DFT results

[PBE0] tetragonal In4GeSb2Se (I-42m, #121): volume = 32.2 Å^3/atom
[rVV10] triclinic C11H15CuCl2N2O2 (P1, #1), under 1 GPa (remark: doubtful: the cell isn't fully relaxed): volume = 9.2 Å^3/atom
[vdW-DF-C09] tetragonal Pt5Au intermetallic (P4/mmm, #123): volume = 15.5 Å^3/atom
[r²SCAN+rVV10] trigonal HfVS3Te (P3m1, #156), -3% (0001) biaxial strain: volume = 21.6 Å^3/atom
[r2SCAN meta-GGA] rhombohedral lutetium copper oxide (LuCuO3) (R-3c, #167): volume = 10.4 Å^3/atom
[r2SCAN meta-GGA] tetragonal KNaTlPO4 (I-4, #82): volume = 15.9 Å^3/atom
[DFT (PBEsol)] monoclinic ordered CoCu2Al2.5In1.5 (C2, #5): volume = 15.0 Å^3/atom
[MACE-MPA-0 (machine-learned potential)] rhombohedral Cd7S2Se2Te3 (R-3m, #166): volume = 25.0 Å^3/atom
[PET-OMat-S (machine-learned potential)] Nb3Sb (Pm-3n): volume = 18.8 Å^3/atom [experiment: volume 18.24 Å³/atom (diffraction)]
[DFT (PBEsol)] orthorhombic GaIn5As3Sb3 (Pmm2, #25): volume = 30.4 Å^3/atom
[DFT-LDA] C2CdN2Se2 (C2/m), at 0.5 GPa: volume = 18.5 Å^3/atom
[DFT (PBEsol)] Pt2Zn4GaSi (P-62m): volume = 15.1 Å^3/atom
[SevenNet-l3i5+D3(BJ) (machine-learned potential)] orthorhombic sodium nickel chromium fluoride (Na2NiCrF7) (Imma, #74), -1% (001) biaxial strain: volume = 12.5 Å^3/atom [experiment: unstrained Na2NiCrF7 (Imma): volume 12.37 Å³/atom (diffraction)]
[SG4] hexagonal barium oxide (BaO) (P63mc, #186): volume = 23.7 Å^3/atom
[DFT (PBEsol)] cubic ZnCu7 intermetallic (Fm-3m, #225): volume = 11.6 Å^3/atom
[BEEF-vdW] monoclinic N (C2/c, #15), under 4 GPa: volume = 16.0 Å^3/atom